| Compound | Space group | System | Method | Remark | Result | experiment |
|---|---|---|---|---|---|---|
| SiO2 | Ama2, No. 40 | +2% (100) biaxial strain, out-of-plane dimension fixed | GLLB-SC | doubtful | reciprocal of the direction-averaged inverse hole effective mass 4.928 m0 | - |
| CoCuAl3 | I4mm | - | GGA-PBE | - | calculated energy band gap 0.0 eV | - |
| Ba2YNbO6 | Fm-3m, No. 225 | (110) in-plane biaxial strain of -0.75% | GGA-PBEsol | - | calculated lowest direct band-gap energy E_dir 2.899 eV | unstrained Ba2YNbO6 (Fm-3m): band gap = 3.8 eV (powder, diffuse reflectance) |
| tetragonal BaTiO3 | P4mm | +1.5% biaxial strain in the (100) plane | DFT-LDA | - | lowest Γ-point phonon frequency excluding acoustic modes (imaginary reported as negative) -178.6 cm⁻¹ | - |